Cu2PS5 (P1)
functional: r2SCAN+rVV10
computed least direct gap: 0.31 eV

CuAlTe2 (I-42d)
functional: r2SCAN+rVV10
computed least direct gap: 1.70 eV
computed band gap with spin-orbit coupling: 1.54 eV
measured: band gap 2.06 eV (approximate), band gap 2.06 eV

BiNi2BP2O10 (P21/m)
functional: r2SCAN+U
computed least direct gap: 4.15 eV
computed band gap with spin-orbit coupling: 4.01 eV

weberite-type Gd3NbO7 (Cmcm)
functional: r2SCAN
computed least direct gap: 3.41 eV

TaPNCl7 (P21/c)
functional: r2SCAN+rVV10
computed least direct gap: 3.54 eV
computed band gap with spin-orbit coupling: 3.45 eV

cubic BaZrO3 (Pm-3m)
functional: r2SCAN
computed least direct gap: 3.96 eV
measured: smallest direct gap 4.89 eV (cubic perovskite, UV-visible transmittance)

Lu3ScO6 (R-3)
functional: r2SCAN
computed least direct gap: 4.77 eV

GaAl2Te3 (C2/m)
functional: r2SCAN+rVV10
computed least direct gap: 1.61 eV
computed band gap with spin-orbit coupling: 1.53 eV

HgAsCl3 (P21/c)
functional: r2SCAN+rVV10
computed least direct gap: 2.57 eV
computed band gap with spin-orbit coupling: 2.47 eV

SrTeO3 (P21/c)
functional: r2SCAN
computed least direct gap: 4.27 eV
computed band gap with spin-orbit coupling: 4.11 eV

Ba2YInTe5 (Cmc21)
functional: r2SCAN+rVV10
computed least direct gap: 1.06 eV
computed band gap with spin-orbit coupling: 0.82 eV
measured: band gap 1.36 eV (powder, diffuse reflectance)

GaOF (Pmmn)
functional: r2SCAN+rVV10
computed least direct gap: 3.90 eV

Zn3Se2S (Cc)
functional: r2SCAN
computed least direct gap: 2.10 eV

CsU2O6 (Imma)
functional: r2SCAN+U
computed least direct gap: 1.46 eV
computed band gap with spin-orbit coupling: 1.13 eV

ordered Ga0.5Al0.5N (Pmc21)
functional: r2SCAN
computed least direct gap: 3.56 eV

trigonal FeGa2S4
functional: r2SCAN+rVV10
computed least direct gap: 0.75 eV

ferrobustamite (Ca5FeSi6O18)
functional: r2SCAN+U
computed least direct gap: 3.50 eV

TiGeSe4 (Cmc21)
functional: r2SCAN+rVV10
computed least direct gap: 0.49 eV

CaZn2P2 (P-3m1)
functional: r2SCAN
computed least direct gap: 1.43 eV

BiF3 (P-3c1)
functional: r2SCAN
computed least direct gap: 6.00 eV
computed band gap with spin-orbit coupling: 4.80 eV

BaTi4O9 (Pmmn)
functional: r2SCAN
computed least direct gap: 3.47 eV

Ag2Mn3V3O12 (C2/c)
functional: r2SCAN
computed least direct gap: 0.10 eV

Ca2TiSiO6 (Fm-3m)
functional: r2SCAN
computed least direct gap: 2.88 eV